Computed values

[PBEsol+DMFT] CoNi6Sb (P4/mmm), +1% biaxial strain in the (110) plane, other dimensions held: maximum dynamically screened moment of a d shell in the paramagnetic state = 1.567 Bohr magnetons, largest unscreened (instantaneous) d-shell local moment = 1.859 Bohr magnetons
[r2SCAN] hexagonal delafossite YCuO2, -1.5% isotropic strain within the (0001) plane: energy at which optical absorption first reaches 10 per micrometre = 3.174 eV, reflectance at 589 nm = 15.81 %, RI at 589 nm = 2.320, extinction coefficient at 589 nm = 0.000, RI at 193 nm = 2.129, extinction coefficient at 193 nm = 0.814
[r2SCAN] Cr2TiW2N5 (P-6m2), P-6m2 order with 10% unlike pairs (remark: doubtful: it includes the strain energy of another functional's geometry): ΔE relative to the P3m1 ordered structure (10% unlike pairs) = 0.598 meV/atom
[PET-OMat-S (machine-learned potential)] PtAgIr6 (P4/mmm): shear modulus (VRH average) = 120.3 GPa, E_VRH = 315.3 GPa, second-order elastic constant C11 = 401.7 GPa, second-order elastic constant C12 = 217.7 GPa, second-order elastic constant C13 = 212.3 GPa, second-order elastic constant C33 = 400.4 GPa
[PET-OMat-S (machine-learned potential)] ordered Hg0.25Mg0.5Zn0.25Te (Pmm2): average volume per atom = 33.8 A^3/atom
[LDA] ordered ZrSSe0.75Te0.25 (P3m1): DOS within ~0.4 eV of E_F = 0.214 states/eV per atom
[evGW0@r2SCAN] Ge3Cl8 (F-43c): calculated lowest direct band-gap energy E_dir = 6.667 eV
[PBEsol] WCoPt2 (I4/mmm), alternating spin-up and spin-down (101) planes (remark: doubtful: the average over energy may be far from the value at the Fermi level itself, and can even change the other way): DOS within ~0.4 eV of E_F = 1.050 states/eV per atom
[r2SCAN] ZrNi7 (P-6m2): DOS within ~0.2 eV of E_F = 1.326 states/eV per atom, spin polarization around the Fermi energy = -71.50 %, shear modulus (VRH average) = 57.91 GPa, E_VRH = 158.0 GPa, second-order elastic constant C11 = 269.4 GPa, second-order elastic constant C12 = 163.3 GPa
[PET-OMAD-S (machine-learned potential)] MgHg2Be2Te5 (R3m) (remark: without LO-TO splitting): highest optical phonon frequency at Γ = 481 cm^-1
[HSE06] Mg2Zn3SeSTe3 (C2221) (remark: doubtful: it includes the strain energy of another functional's geometry): formation energy from the elements = -0.84 eV atom⁻¹
[PBEsol] ordered MoIn0.5Ga0.5O4 (Imm2): DOS within ~0.4 eV of E_F = 0.379 states/eV per atom, spin polarization around the Fermi energy = 39.85 %, maximum local spin moment = 0.554 Bohr magnetons
[r2SCAN+D3(BJ)] ordered TiVS0.5Se3.5 (P3m1), fixed Ti2Mo2SSe7 cell (remark: doubtful: the average over energy may be far from the value at the Fermi level itself, and can even change the other way): DOS within ~0.4 eV of E_F = 0.285 states/eV per atom
[r2SCANh] paraelectric LiTaO3: calculated lowest direct band-gap energy E_dir = 4.638 eV; vs lab value: LiTaO3 (R3c): smallest direct gap 4.9 eV (298 K)
[HSE06+D3] ordered Mo0.5W0.5S1.75Te0.25 (P3m1), uniaxial strain ∥ [11-20]: +1.6%: calculated lowest direct band-gap energy E_dir = 1.460 eV, m_h* (harmonic average over directions) = 1.159 m_e, E(ε) − E(0) = 2.742 meV/atom, uniaxial stress σ (positive in tension) = 3.451 GPa
[r2SCAN] CaTiIrGa (F-43m) (remark: doubtful): m_h* (harmonic average over directions) = 0.938 m_e
[r2SCAN] VCu3 (P63/mmc): DOS within ~0.2 eV of E_F = 0.903 states/eV per atom, maximum local spin moment = 2.220 Bohr magnetons
[TASK] Ni5Si (Cmmm), spins alternating (100) planes: DOS within ~0.4 eV of E_F = 1.110 states/eV per atom, maximum local spin moment = 0.075 Bohr magnetons
[LDA] Hf6CrSn2 (P-62m), +3.6% biaxial strain in the (10-10) plane: DOS within ~0.2 eV of E_F = 0.803 states/eV per atom, E(ε) − E(0) = 21.34 meV/atom, average in-plane stress (σ_xx + σ_yy)/2 (tensile > 0) = 5.165 GPa
[PBEsol] InGa6N4As3 (R3m), +0.5% biaxial strain in the (0001) plane: calculated electronic band gap = 0.00 eV
[PET-OMAD-S (machine-learned potential)] CdPbSSe (R3m): formation energy from the elements = -0.52 eV atom⁻¹
[r2SCAN] Sn6Si3C (I-4m2): formation energy from the elements = 0.41 eV atom⁻¹
[r2SCAN+rVV10] HgCN2 (P21/c), -1.5% isotropic strain within the (001) plane: median optical excitation energy = 6.565 eV
[r2SCAN+SOC] In7Pb5 (Pmm2): DOS within ~0.4 eV of E_F = 0.446 states/eV per atom
[PET-OMat-S (machine-learned potential)] SrAu2 (P6/mmm) (remark: without LO-TO splitting): highest optical phonon frequency at Γ = 121 cm^-1
[HSE06] BaTeF6 (C2): calculated electronic band gap = 5.96 eV
[PET-MAD-S 1.6+D3(BJ) (machine-learned potential)] C11H17NO3 (P1), pressure: 2 GPa: average volume per atom = 7.4 A^3/atom; vs lab value: C11H17NO3 (P1) at ambient pressure: volume 8.79 Å³/atom (150 K, diffraction)
[r2SCAN] La6UO12 (R-3): static ε_r = 17.5
[WC] Mg2GeO4 (Fd-3m), at 7.5 GPa (remark: doubtful): m_h* (harmonic average over directions) = 0.890 m_e
[PBEsol] Cu3IrGa8 (Pm-3m): average volume per atom = 16.1 A^3/atom
[PBEsol] Ba2SrSn2O7 (I4/mmm), pressure: 10 GPa: average electron effective mass = 0.38 m_e
[rev-vdW-DF2] CH2P4 (P1): formation energy from the elements = 0.27 eV atom⁻¹